Calculated properties

We ran constrained RPA (on PBEsol's bands without spin) on AgSe2O5 (space group C2/c) and found that its repulsion U in the frontier d bands by constrained RPA is 2.3 eV, its ratio U/W of the frontier d bands by constrained RPA is 1.68 and its ratio of the cost of moving an electron between two ions to its orbitals' spread by hopping is 1.70.
We ran r2SCAN meta-GGA on Mn2MgAs2 (space group P4_2/nmc) and found that its largest atomic moment is 3.97 μB, its magnetisation is 0.00 T and its lead of parallel spins over the best other order is -431 meV per magnetic atom.
We ran r2SCAN+U on FeLaO3 (space group R-3) and found that its net magnetic moment is 0.00 μB/atom. In the lab, FeLaO3 (orthorhombic perovskite, Pnma) shows a saturation moment per atom of 0.0088 μB (single crystal, in a saturating field, weak ferromagnetic moment of canted antiferromagnet, bulk).
We ran r2SCAN meta-GGA on AlNbTi2 (space group I4/mmm) and found that its density is 5.34 g/cm³, its energy above competing phases is 63 meV/atom, its cohesive energy is 5.09 eV/atom and its states at Fermi level is 1.08 per eV per atom.
When CaYAlO4 (space group I4mm) is calculated with r2SCAN meta-GGA, the density is 4.68 g/cm³, the energy above competing phases is 16 meV/atom and the cohesive energy is 6.52 eV/atom.
When BaFeC2O6 (space group C2/m) is calculated with r2SCAN+U, the density is 4.16 g/cm³ and the energy above competing phases is 22 meV/atom.
When KSi2O3N (space group Ama2) is calculated with DFT (PBE), the net magnetic moment is 0.00 μB/atom.
We ran r2SCAN meta-GGA on RuCuO3 (space group C2) and found that its calculated least direct gap is 0.13 eV.
When SnCdLi5Sb (space group R3m) is calculated with r2SCAN+rVV10, the formation energy is -0.52 eV/atom.
We ran r2SCAN+rVV10 on La2TiN2S2 (space group Fmm2) and found that its net magnetic moment is 0.00 μB/atom.
When MnB4 (space group Pnnm) is calculated with r2SCAN meta-GGA, the shear modulus is 263 GPa and the Young's modulus is 601 GPa.
When Sn7Mg (space group Fm-3m) is calculated with DFT (PBE), the formation energy is 0.03 eV/atom.
When SnK2Se3 (space group P-1) is calculated with r2SCAN+rVV10, the density is 3.69 g/cm³, the energy above competing phases is 8 meV/atom and the cohesive energy is 3.28 eV/atom. Experimentally, it has a density of 3.53 g/cm³ (triclinic, single crystal, calculated from X-ray cell).
We ran r2SCAN meta-GGA on LiNaGeO3 (space group C2/m) and found that its net magnetic moment is 0.00 μB/atom.
When PuSeI (space group Pmmn) is calculated with r2SCAN+rVV10, the volume is 37.0 Å³/atom.
We ran r2SCAN meta-GGA on Ti4P3 (space group I-43d) and found that its formation energy is -1.25 eV/atom.
When Tl3AsI6 (space group Fm-3m) is calculated with r2SCAN+rVV10, the formation energy is -0.39 eV/atom.
When PdLi6Br8 (space group I4/mmm) (spin polarisation off) is calculated with r2SCAN meta-GGA, the density is 3.95 g/cm³ and the cohesive energy is 3.06 eV/atom.
When CaMnO3 (space group R-3c) is calculated with r2SCAN meta-GGA, the density is 4.63 g/cm³, the energy above competing phases is 13 meV/atom and the cohesive energy is 5.38 eV/atom.
We ran r2SCAN+rVV10 on GeC4F3 (space group P2) and found that its volume is 11.6 Å³/atom.
We ran r2SCAN meta-GGA on ScHf2TiN5 (space group Cm) and found that its formation energy is -1.88 eV/atom.
When BiAgO3 (space group R-3) is calculated with r2SCAN meta-GGA, the net magnetic moment is 0.00 μB/atom.
We ran r2SCAN meta-GGA on LuHO (space group P4/nmm) and found that its volume is 10.0 Å³/atom.
We ran PBE+U on LaMnO3 (space group Pnma) and found that its volume is 12.8 Å³/atom. Measurements on it find a volume of 12.12 Å³/atom (diffraction).
We ran r2SCAN meta-GGA on NaTaB2O6 (space group R-3) and found that its volume is 10.9 Å³/atom.
We ran r2SCAN meta-GGA on Ti3LiC2 (space group P6_3/mmc) and found that its calculated band gap is 0.00 eV.
When NiBa3O4 (space group R-3c) is calculated with DFT (PBE), the net magnetic moment is 0.25 μB/atom.
We ran r2SCAN+rVV10 on RhLuI (space group P-3m1) and found that its formation energy is -1.08 eV/atom.
We ran PBEsol+DMFT at 600 K, paramagnetic on NiMnO3H (space group Cmc2_1) and found that its largest instantaneous local moment along one axis by DMFT is 3.99 μB, its paramagnet's largest lasting local moment along one axis by DMFT is 3.9 μB and its gap of the paramagnet by DMFT is 2.5 eV.
We ran r2SCAN+D4 on Ag2Se (space group P42_12) and found that its formation energy is -0.10 eV/atom. Experimentally, Ag2Se (P212121) has a formation enthalpy of -37.67 kJ/mol.
When Li2Ca2Cu3As3 (space group P63/mmc) is calculated with r2SCAN+rVV10, the volume is 17.5 Å³/atom.
We ran r2SCAN meta-GGA on KRbIF2 (space group I4/mmm) and found that its density is 3.75 g/cm³, its energy above competing phases is 37 meV/atom and its cohesive energy is 3.22 eV/atom.